formula	symmetry	system	functional	remark	result	experiment
thorianite (thorium dioxide)	-	-	r2SCAN	-	static permittivity 21	static permittivity 18.6 (bulk material)
Pb$_{2}$OF$_{5}$	#12	-	SevenNet-l3i5 (machine-learned potential)	-	lowest optical phonon at the zone centre (negative if imaginary) 38.01 cm⁻¹	-
ordered Sn$_{0.25}$Ge$_{0.375}$Si$_{0.375}$	#8	+1% uniaxial strain parallel to [100]	vdW-DF2	-	density of states within about 0.2 eV of the Fermi level 0.071 states/eV per atom; energy relative to the unstrained cell 0.833 meV/atom; uniaxial stress, positive in tension 0.914 GPa	-
cubic ReO3	Pm-3m	-	AM05	-	volume 13 Å³/atom	volume 13.02 Å³/atom (diffraction)
Ga$_{6}$TeSe$_{2}$S$_{3}$	-	two-dimensional structure, uniaxial strain of -0.8% parallel to the shortest primitive vector	HSE06@PBE	-	calculated band gap 2.7 eV	-
CrZrHfN$_{3}$	#107	-	PBE	-	calculated band gap 0.0 eV	-
TiSrN$_{2}$	#129	at 15 GPa	r2SCAN	-	hole mass (harmonic mean over directions) 0.377 m_e	-
PbCdO$_{2}$	#99	at 1 GPa	rev-vdW-DF2	-	calculated band gap 1.4 eV	-
ordered GaSe$_{0.25}$S$_{0.75}$	#156	at 2 GPa	PBE+D3(BJ)	-	volume 21 Å³/atom	-
thallium arsenic selenide	#160	(10$\bar{1}$0)-plane biaxial strain: +2%	PBE	-	lowest optical phonon at the zone centre (negative if imaginary) 18.11 cm⁻¹	-
Ba2GaTaO6	P4/mmm	+2.4% biaxial strain in the (100) plane	PBE+rVV10L	-	volume 14 Å³/atom	-
Ti$_{4}$CN	#119	-	PBE	-	calculated band gap 0.0 eV	-
In$_{2}$Ti$_{3}$Zr$_{3}$C$_{2}$	#115	-	SevenNet-l3i5 (machine-learned potential)	-	volume 17 Å³/atom	-
ordered Pt$_{2}$Ge$_{0.5}$Si$_{0.5}$	#187	-	MACE-MPA-0 (machine-learned potential)	without LO-TO splitting	top optical phonon 252 cm-1	-
ordered NaMg$_{0.5}$Hg$_{0.5}$	#194	-	LDA	-	bulk modulus 26 GPa	-
Ni2HfTiO6	R3	+0.8% biaxial strain in the (0001) plane	PET-OMat-S (machine-learned potential)	-	energy relative to the unstrained cell 1.572 meV/atom; mean in-plane stress, positive in tension 2.936 GPa	-
scheelite-type strontium molybdate	-	-	HSEsol	-	calculated smallest direct gap 5.142 eV	-
SnTiBa$_{2}$O$_{6}$	#225	(001)-plane biaxial strain: -1.2%	PBEsol	-	density 6.836 g/cm³; mean distance to the nearest neighbour 2.142 Å; shortest distance from O to its first shell of neighbours 1.947 Å; longest distance from O to its first shell of neighbours 2.091 Å; strain normal to the (001) plane 0.837 %	-
Ni$_{2}$Pd$_{2}$GeSi$_{3}$	#6	-	PBE	-	mean distance from the Pd site to its 10 nearest neighbours 2.669 Å	-
CdB$_{2}$ZrO$_{6}$	#148	-	PBEsol	-	energy of formation -2.7 eV/atom	-
lithium metaborate	#14	(001)-plane biaxial strain: -1.5%	r2SCAN	-	longest distance from Li to its first shell of neighbours 1.966 Å	-
aluminum phosphide	#194	under a pressure of 2 GPa, starting symmetry P63/mmc	rev-vdW-DF2	-	volume 23 Å³/atom	-
VTiPb$_{2}$S$_{6}$	#25	under biaxial strain of +1.6% in the (001) plane, other dimensions fixed	HSE06	-	net moment 0.1 μB/atom	-
MoW$_{2}$Si$_{6}$	#21	(001)-plane biaxial strain: +0.75%	r2SCAN	-	calculated band gap 0.0 eV	-